PBEsol gives PtPdNi2Si4 [Pm] (+1.2% biaxial strain in the (100) plane) a volume of 13 Å³/atom.
rev-vdW-DF2 predicts that Al₂B₄N₅P [P3m1, no. 156] has a volume of 12 Å³/atom.
r²SCAN gives K4CdAs2 [R-3m] a volume of 38 Å³/atom. As measured, K4CdAs2 (R-3m) has a volume of 38.42 Å³/atom (diffraction).
SevenNet-0 (machine-learned potential) gives RuPt₄ [I4/mmm, no. 139] ((001) plane strained biaxially by +0.75%) a volume of 15 Å³/atom.
PBE+U gives NaCoS₂O₈ [Pnnm, no. 58] a volume of 13 Å³/atom.
PW91 predicts that Ba₂HfReO₆ [P4/mmm, no. 123] has a volume of 14 Å³/atom.
GFN1-xTB (tight binding) predicts that ordered Zr₀.₂₅Ti₀.₇₅Se₂ [P4̄m2, no. 115] ((100) plane strained biaxially by -2%) has a volume of 22 Å³/atom.
SevenNet-l3i5 (machine-learned potential) predicts that Pd3HgCd3Sn [Pm] (+2% biaxial strain in the (100) plane) has a volume of 19 Å³/atom.
PBE predicts that ZrSe [P6₃/mmc, no. 194] has a volume of 20 Å³/atom.
PBEsol gives ordered Ge₀.₂Si₀.₈ [R3m, no. 160] ((101̄0) plane strained biaxially by +2%) a volume of 21 Å³/atom.
MACE-MPA-0 (machine-learned potential) gives TaTiCo₆ [P6̄m2, no. 187] a volume of 12 Å³/atom.
PET-OMat-S (machine-learned potential) gives In3PAs2 [P3m1] (P3m1 order with 33% unlike pairs) a volume of 29 Å³/atom.
MACE-MPA-0 (machine-learned potential) gives rhombohedral KO₃I a volume of 19 Å³/atom. In the lab, KO3I (P1) shows a volume of 17.76 Å³/atom (diffraction).
r²SCAN gives In₃Cu₅O₄ [Cm, no. 8] a volume of 16 Å³/atom.
PBEsol gives Cu₂CdSnO₄ [C2/m, no. 12] ((001) plane strained biaxially by +1.5%) a volume of 14 Å³/atom.
PBE predicts that Ba₄PbTi₅O₁₅ [P4/mmm, no. 123] has a volume of 13 Å³/atom.
PET-MAD-S 1.6+D3(BJ) (machine-learned potential) gives BiF₃ (bismuth trifluoride) [Fm3̄m, no. 225] a volume of 12 Å³/atom. As measured, it has a volume of 12.09 Å³/atom (295 K, diffraction).
r²SCAN predicts that wurtzite Si₀.₅Ge₀.₅ [P6₃mc, no. 186] ((0001) plane strained biaxially by +3.6%) has a volume of 23 Å³/atom.
PET-MAD-S 1.6 (machine-learned potential) predicts that ordered Ga₀.₅Al₁.₅O₃ [Cm, no. 8] ((100) plane strained biaxially by -2%) has a volume of 10 Å³/atom.
CHGNet 0.3.0 (machine-learned potential) gives FeB-type titanium monoboride ((100) plane strained biaxially by +1%) a volume of 11 Å³/atom. In experiments on unstrained TiB (Pnma), the volume is 10.67 Å³/atom (diffraction).
r²SCAN gives KAgSiF₆ [F4̄3m, no. 216] a volume of 15 Å³/atom.
PBE gives CsCl-type HfCo (remark: not the ground state) a volume of 16 Å³/atom. Experiment gives it a volume of 15.84 Å³/atom (diffraction).
SevenNet-0 (machine-learned potential) gives Ga3PAs2 [P3m1] (+1.5% biaxial strain in the (0001) plane) a volume of 23 Å³/atom.
rVV10 predicts that TiFeTe4 [P2/m] has a volume of 26 Å³/atom.